DFT results

[hybrid DFT (HSE06)] AuBaO4 (space group P-1): calculated lowest direct band-gap energy E_dir = 2.349 eV
[AM05] wurtzite cadmium telluride (space group P63mc): cell volume per atom = 34.5 Å^3/atom; vs experimental value: CdTe (F-43m): volume 34.01 Å³/atom (diffraction)
[DFT (PBEsol)] 15R-zinc sulfide, (0001) biaxial strain, ε = +3% (remark: doubtful: a label or description may not fit the structure that was computed): calculated lowest direct band-gap energy E_dir = 1.905 eV; vs experimental value: unstrained ZnS (zincblende, F-43m): band gap 3.7 eV (300 K)
[DFT (LDA)] ScAg2BO4 (space group I-4), constrained to the Ag2AlBO4 lattice: calculated VBM–CBM gap = 0.73 eV